According to PBEsol on HSE06 bands+SOC, YSeH (space group P-6m2) (+2.4% uniaxial strain along [11-20]) has an orientation-averaged electron mobility at 300 K of 353.5 cm²/Vs, an electron mobility along the stress direction at 300 K of 421.3 cm²/Vs, an electron mobility μ_e at 300 K averaged over directions normal to the stress axis of 319.7 cm²/Vs, an orientation-averaged mobility of holes at 300 K of 421.3 cm²/Vs, a hole mobility along the stress direction at 300 K of 561.2 cm²/Vs and an average hole mobility perpendicular to the stress at 300 K of 351.4 cm²/Vs.
According to AM05, MgGeN2 (space group P3m1) (remark: without LO-TO splitting) has a highest phonon wavenumber at q = 0 (without LO–TO splitting) of 803 cm-1.
According to GGA-PBEsol, O3-CoNaO2 (+0.5% biaxial strain in the (0001) plane) has a strain-induced change in total energy of 0.450 meV per atom and a direction-averaged in-plane stress σ_ip (positive for tension) of 1.854 GPa.
At the GGA-PBEsol level, 3R-AlCuO2 (+1.5% uniaxial strain along [11-20]) shows a strain-induced change in total energy of 1.699 meV per atom and an axial stress under uniaxial loading (tensile positive) of 3.878 GPa.
According to optB88-vdW, cubic SrCl2 (at 0.5 GPa) has an average volume per atom of 28.2 Å3/atom. In experiments on SrCl2 (Fm-3m) at ambient pressure, the volume is 28.23 Å³/atom (diffraction).
According to PET-OMat-S (machine-learned potential), CdYGe (space group P63/mmc) has an arithmetic mean of the Voigt and Reuss shear moduli of 28.75 GPa, a VRH-averaged elastic modulus E of 75.10 GPa, a ν_H of 0.306, a speed of sound (longitudinal, polycrystalline) of 3.907 km/s, a polycrystalline shear wave velocity of 2.065 km/s and a θ_D from the mean sound velocity of 243.4 K.
According to GGA-PBEsol, InP has an average electron effective mass of 0.05 m₀. Experiment gives it an electron mass of 0.077 m_e (conductivity).
According to GGA-PBEsol, TaYO4 (space group I-4m2) (remark: doubtful) has an average electron effective mass of 0.48 m₀.
At the GGA-PBE level, TiAlRu2 (space group P4/mmm) shows an enthalpy of formation of -0.73 eV/atom.
At the PBEsol on HSE06 bands+SOC level, MgZn2O3 (space group I-4m2) (+3% uniaxial strain along [001]) shows an orientation-averaged electron mobility at 300 K of 211.5 cm²/Vs, an electron mobility along the stress direction at 300 K of 213.6 cm²/Vs and an electron mobility μ_e at 300 K averaged over directions normal to the stress axis of 210.5 cm²/Vs.
According to GGA-PBEsol, half-Heusler SnPtTi (space group F-43m) has an average volume per atom of 19.4 Å3/atom. When it is measured, the volume is 19.48 Å³/atom (diffraction).
At the r²SCAN level, ZrHf2C2N (space group P-3m1) shows a C33 of 496.8 GPa, a C44 of 192.4 GPa, a Drude plasma energy ħω_p averaged over directions of 5.282 eV, a basal-plane Drude plasma energy ħω_p of 5.831 eV, a Drude plasma frequency for light polarized along c of 3.961 eV and a ρ_0λ averaged over transport directions of 16.44 10⁻¹⁶ Ω m².
At the GGA-PBEsol level, antifluorite Li2Te (+1.2% uniaxial strain along [111]) shows a harmonic average of the effective mass of holes over crystal directions of 0.452 m₀, a strain-induced change in total energy of 0.512 meV per atom and an axial stress under uniaxial loading (tensile positive) of 0.611 GPa.
According to GGA-PBEsol, CaSi2 (space group I4/mmm) has an electronic DOS in a window of about ±0.2 eV centered on the Fermi energy of 0.403 states/eV per atom and a mean Fermi velocity ⟨v_F⟩ of 6.820 10⁵ m/s.
According to r²SCAN, Heusler ScPd2Al (space group Fm-3m) has an electronic DOS in a window of about ±0.2 eV centered on the Fermi energy of 0.443 states/eV per atom and a mean Fermi velocity ⟨v_F⟩ of 6.751 10⁵ m/s.
According to GGA-PBEsol, PtS (space group P42/mmc) (-2.25% uniaxial strain along [001], other dimensions held) (remark: doubtful) has a harmonic average of the effective mass of holes over crystal directions of 0.300 m₀.
At the PET-OMAD-S (machine-learned potential) level, Rh shows an average volume per atom of 13.5 Å3/atom. In the lab, Rh (Fm-3m) shows a volume of 13.75 Å³/atom (diffraction).
At the GGA-PBEsol level, antifluorite K2O shows a compression modulus of 31 GPa.
At the GGA-PBEsol level, Cs2HF (space group P4/mmm) shows an arithmetic mean of the Voigt and Reuss shear moduli of 9.46 GPa, a VRH-averaged elastic modulus E of 23.96 GPa, a highest Γ-point phonon frequency of the simulation cell of 520.0 cm-1, a ΔH_mix relative to CsF (Fm-3m) and CsH (Fm-3m) of 5.667 meV per atom, a ν_H of 0.267 and a speed of sound (longitudinal, polycrystalline) of 2.643 km/s.
At the GGA-PBEsol level, wurtzite InN (space group P63mc) (-1.5% biaxial strain in the (0001) plane) shows a C44 of 45.03 GPa, a strain-induced change in total energy of 5.926 meV per atom, a direction-averaged in-plane stress σ_ip (positive for tension) of -3.941 GPa, a ν_H of 0.339, a speed of sound (longitudinal, polycrystalline) of 5.561 km/s and a polycrystalline shear wave velocity of 2.746 km/s. When InN (P63mc) is measured, the C44 is 55 GPa (film, grazing-incidence inelastic x-ray scattering).
According to r²SCAN, AlH3 (space group R-3c) has an average volume per atom of 8.3 Å3/atom. Experiment gives AlH3 (Pnnm) a volume of 9.52 Å³/atom (293 K, diffraction).
At the r²SCAN level, gamma AlTi shows an average volume per atom of 16.1 Å3/atom.
According to r²SCAN, AgCd (space group Pm-3m) has an average volume per atom of 18.7 Å3/atom. Experimentally, it has a volume of 18.46 Å³/atom (diffraction).
According to PBE0, SiGe (space group P-6m2) (+2.4% biaxial strain in the (0001) plane) has a calculated minimum direct band gap of 1.407 eV.
At the GGA-PBEsol level, rock-salt AgBr (space group Fm-3m) shows a ν_H of 0.406, a speed of sound (longitudinal, polycrystalline) of 3.133 km/s, a polycrystalline shear wave velocity of 1.248 km/s and a θ_D from the mean sound velocity of 148.3 K. In the lab, AgBr (Fm-3m) shows a Poisson's ratio of 0.399, a longitudinal speed of sound of 2.9 km/s and a Debye temperature of 144 K (298 K, calorimetric, room temperature fit).
According to DFT-LDA, GaB2N2P (space group I-4m2) (remark: doubtful) has a mean electronic dielectric constant ε_∞ of 7.482 and a directionally averaged long-wavelength refractive index of 2.735.
At the PBE+D3(BJ) level, calcite (CaCO3) (remark: doubtful) shows an average electron effective mass of 1.93 m₀.
According to DFT-LDA, rock-salt PbSe (space group Fm-3m) (remark: doubtful: the gap is so narrow that the bands may be crossed or inverted) has a calculated minimum direct band gap of 0.039 eV. As measured, it has a smallest direct gap of 0.29 eV (rocksalt, 300 K, direct).
At the mBJ level, ZnO shows a calculated minimum direct band gap of 2.606 eV. Experiment gives it a band gap of 3.37 eV (wurtzite, bulk).
According to GGA-PBEsol, NiRuTiSi2 (space group I-4m2) has an average volume per atom of 13.7 Å3/atom.
According to HSE03, ZnSe has a calculated minimum direct band gap of 2.234 eV. When it is measured, the band gap is 2.8 eV (bulk).
At the optB88-vdW level, HgCsF3 (space group Pm-3m) (on the lattice of CsCdF3) shows an average electron effective mass of 0.33 m₀.